- (100) RhRuTaGe surface (space group I-4m2), film thickness 8.0 Å: r2SCAN+D3(BJ) work function Φ 4.59 eV
- Al3WMo2O12 (space group C2/m): rMS-RPBEl (remark: doubtful: the cells may differ in a second way, such as a distortion that only some of them made, so their differences needn't come from the stated change) average DOS within approximately ±0.4 eV of the Fermi level 0.155 states/eV per atom
- 2H-vanadium(IV) sulfide, substitutional scandium impurity at the vanadium site (Sc_V), 1 out of 8: rev-vdW-DF2 substitutional energy -0.11 eV
- ZnSr2O2I2 (space group I4/mmm), 2D sheet, 2L: HISS+SOC theoretical band gap Eg 3.83 eV
- (010) HgCd4S4Se surface (space group Cm), film thickness 6.2 Å: DFT-PBEsol electron affinity χ 4.24 eV
- Cu2Ni7La3 (space group C2/m), substitutional cobalt impurity at the nickel site (Co_Ni) (6-fold site), 1 out of 21: DFT-r2SCAN a 8.780 Å, lattice parameter b 5.073 Å, c-axis length 8.744 Å, mean dopant-site bond length (CN = 6) 2.561 Å, ΔV/V (per-atom volumes) -0.174 %
- Cu2BeSiSe4 (space group I-42m): DFT-r2SCAN a 5.314 Å, c-axis length 11.17 Å
- Ir4Ta3ZrSi4 (space group Pm), neutral tantalum-site vacancy (V_Ta) (next to 6 Ir, 5 Si, 2 Ta and 2 Zr), 24-site supercell, all Δμ = 0 relative to the elemental phases: DFT (LDA) (remark: doubtful: it includes the strain energy of another functional's geometry) energy of formation 3.17 eV
- 2H-NbSe2 (space group P63/mmc), Bi substituting for Se, 1 in 36: rev-vdW-DF2 (remark: doubtful: it includes the strain energy of another functional's geometry) substitutional energy 1.76 eV
- Zn7S4Te3 (space group R3m): optB86b-vdW theoretical occupied-unoccupied gap 0.151 eV
- (001) scheelite-type lutetium(III) phosphate surface, film thickness 5.5 Å: WC ionization energy 7.14 eV
- (100) SnAg3 surface (space group I4/mmm), film thickness 6.3 Å: MS0 work function Φ 4.27 eV
- (10-10) Fe3W2Si surface (space group P6_3/mmc), film thickness 8.1 Å: DFT-r2SCAN average DOS within approximately ±0.2 eV of the Fermi level 0.656 states/eV per atom, spin polarization near the Fermi level -31.76 %, largest local spin magnetic moment μ_spin 3.135 Bohr magnetons
- AlAgSeSO8 (space group Cm): DFT-PBEsol formation energy from the elements -1.38 eV atom⁻¹
- InPd3 (space group P6_3/mmc): rVV10 (remark: doubtful: it includes the strain energy of another functional's geometry) formation energy from the elements -0.38 eV atom⁻¹; vs experiment: InPd3 (I4/mmm): formation enthalpy -212.6 kJ/mol, or -0.5509 eV/atom (powder, 320 K, liquid-tin solution calorimetry)
- Zn2CdMg2S5 (space group I-4m2), substitutional arsenic impurity at the sulfur site (As_S) (next to 2 Cd and 2 Mg), 1 out of 25: DFT-HSE06 theoretical widest gap in the density of states around EF 1.541 eV, theoretical occupied-unoccupied gap 1.338 eV, total spin moment per cell 1 Bohr magnetons, largest local spin magnetic moment μ_spin 0.391 Bohr magnetons
- K2Zn2ScInCl12 (space group C2): DFT-r2SCAN formation energy from the elements -1.81 eV atom⁻¹
- W3MoRu12 (space group Pmm2), neutral Ru vacancy (site 2 of 8), 32-atom cell: DFT-HSE06 average DOS within approximately ±0.4 eV of the Fermi level 0.765 states/eV per atom
- Ni3Pt4CoSi4 (space group Pm), neutral platinum-site vacancy (V_Pt) (12-fold site), 24-atom supercell: DFT-HSE06 average DOS within approximately ±0.4 eV of the Fermi level 0.188 states/eV per atom
- Al2Nb3ZrC2 (space group P3m1), substitutional nitrogen impurity at the carbon site (N_C) (next to 3 Nb and 3 Zr), 1 out of 8: DFT-PBEsol average DOS within approximately ±0.4 eV of the Fermi level 0.375 states/eV per atom
- Eu2SeS3 (space group Imm2): DFT-r2SCAN average DOS within approximately ±0.4 eV of the Fermi level 1.117 states/eV per atom, spin polarization near the Fermi level 92.81 %, largest local spin magnetic moment μ_spin 6.170 Bohr magnetons
- (110) ZnTi2Zr3 surface (space group P4/mmm), film thickness 8.6 Å: DFT-r2SCAN average DOS within approximately ±0.2 eV of the Fermi level 1.409 states/eV per atom
- Cs2PoCl2Br4 (space group I4/mmm), (101) surface, 6.3 Å film: DFT-HSE06 average distance from each atom to its closest neighbor 2.895 Å, film thickness (nucleus to nucleus) 3.261 Å, minimum distance between any two atoms 2.611 Å
- SrMgIn3 (space group I-4m2), (100) surface, 9.3 Å film: DFT-HSE06 (remark: doubtful) average DOS within approximately ±0.2 eV of the Fermi level 0.379 states/eV per atom